We ran an independent-particle absorption spectrum (r2SCAN+rVV10, shifted to HSE06's gap) on CuCdAsSe4 (I-4) and found that its photovoltaic efficiency limit for an absorber thickness of 100 nm is 25.7 %, its double refraction for 589 nm light is 0.166, its refractive index at 589 nm is 3.06 and its calculated offset of the absorption edge above Eg is 0.03 eV.

When K₂Cr₂O₇ (C2/m) is calculated with DFT-r2SCAN, the cell volume per atom is 18.4 Å³ per atom. Experimentally, it has a volume of 16.18 Å³/atom (diffraction).

When Sc2W2AlC2N (P63/mmc) is calculated with DFT-r2SCAN, the rms electron velocity at the Fermi level is 2.11 10⁵ m/s.

We ran DFT-HSE06 on KNa3Cl4 (Pm-3m) and found that its calculated electronic band gap is 6.29 eV.